DFT results

Task: estimate the PBEsol result for Pb2TiTaO6 (P4/mmm) (+0.5% uniaxial strain parallel to [100]).
Answer: mean atomic volume 13 Å³/atom

Q: What does LDA give for WGeSi2O8 (P3m1) (remark: doubtful: it includes the strain energy of another functional's geometry)?
A: The enthalpy of formation is -2.3 eV per atom.

Task: estimate the PBE result for Hf2TiN3 (C2/m) (C2/m ordered phase).
Answer: DOS near EF (about ±0.4 eV) 0.369 states/eV per atom and ΔE relative to the Immm configuration 2.276 meV per atom

Q: What does HSE06 give for Cd3Sb2 (Pn-3m) (remark: doubtful: the k-points may have missed a band edge, or a crossing of bands)?
A: The calculated band gap is 0.3 eV.

Q: What does PET-OMAD-S (machine-learned potential) give for Sn2Pb3Si3 (R3m)?
A: The shear modulus (VRH average) is 18.77 GPa, the modulus of elasticity (Hill average) is 49.29 GPa, the c11 is 71.85 GPa, the c12 is 31.16 GPa, the c13 is 26.85 GPa and the c33 is 82.46 GPa.

Task: estimate the r2SCAN result for KMgLaTeO6 (F-43m).
Answer: mean atomic volume 12 Å³/atom

Q: What does PBE0 give for AlCd2InO5 (P6_3/mmc) (cell parameters taken from ScCd2InO5)?
A: The calculated min. direct gap is 2.345 eV.

Q: What does PBEsol give for Nb3MoCrN5 (P3m1) (P = 6 GPa)?
A: The lattice constant a is 2.865 angstrom, the lattice parameter c is 13.82 angstrom, the ρ is 8.393 g/cc, the mean NN distance is 2.142 angstrom, the smallest first-neighbour distance of chromium is 2.073 angstrom and the longest Cr bond length in the first coordination shell is 2.075 angstrom.

Task: estimate the SevenNet-l3i5 (machine-learned potential) result for NaMn2InTe4 (I-42m).
Answer: mean atomic volume 35 Å³/atom

Q: What does PBE give for Pt7NiGe3Si5 (Pm)?
A: The calculated band gap is 0.0 eV.

Q: What does PBE+U give for MnGaS2I (P2/m)?
A: The maximum site-projected spin moment is 4.489 Bohr magnetons.

Measurements on HfO2 (Fm-3m) at ambient pressure find a volume of 11.15 Å³/atom (diffraction).
Task: estimate the PBE result for cubic HfO2 (Fm-3m) (at 8 GPa).
Answer: mean atomic volume 11 Å³/atom

Q: What does PBEsol give for CaZn2 (Imma) (P = 2 GPa)?
A: The calculated band gap is 0.0 eV.

Task: estimate the PBE result for Zr3HfO8 (Amm2) (-1% uniaxial strain parallel to [100]).
Answer: mean atomic volume 11 Å³/atom

Q: What does PBE give for HT-LiCoO2 (+1% biaxial strain parallel to (0001))?
A: The E_strained − E_unstrained is 1.857 meV per atom and the avg. in-plane stress (+ = tension) is 3.946 GPa.

Task: estimate the PBEsol result for YInN2 (R-3m).
Answer: minimum optical phonon frequency ω_min at the Γ point (imaginary modes negative) 108.9 cm-1, one-third of the trace of the high-frequency dielectric tensor 8.816 and mean long-wavelength refractive index 2.969

Q: What does MACE-MPA-0 (machine-learned potential) give for In5PAs4 (I-4)?
A: The minimum optical phonon frequency ω_min at the Γ point (imaginary modes negative) is 62.42 cm-1.

Task: estimate the PBE+U result for GdCrGe3 (P63/mmc).
Answer: lattice constant a 6.119 angstrom and lattice parameter c 5.681 angstrom

Q: What does r2SCAN give for MnVO4 (Cmmm)?
A: The net magnetic moment μ is 0.7 μ_B/atom.

Task: estimate the PBE result for Ag2O3 (Fdd2).
Answer: calculated min. direct gap 0.646 eV

Q: What does RPBE give for TaSiC2 (P3m1)?
A: The mean atomic volume is 13 Å³/atom.

Task: estimate the MACE-MPA-0 (machine-learned potential) result for YAgOTe (P3m1) (remark: doubtful: it relaxed to a cell whose proportions differ from the given one's by over 8%).
Answer: bulk modulus 56 GPa

In the lab, NiAs (P63/mmc) shows a volume of 14.07 Å³/atom (diffraction).
Q: What does PBE give for niccolite (NiAs)?
A: The mean atomic volume is 15 Å³/atom.

Task: estimate the PBE result for CdHg5Te6 (C2).
Answer: enthalpy of formation -0.2 eV per atom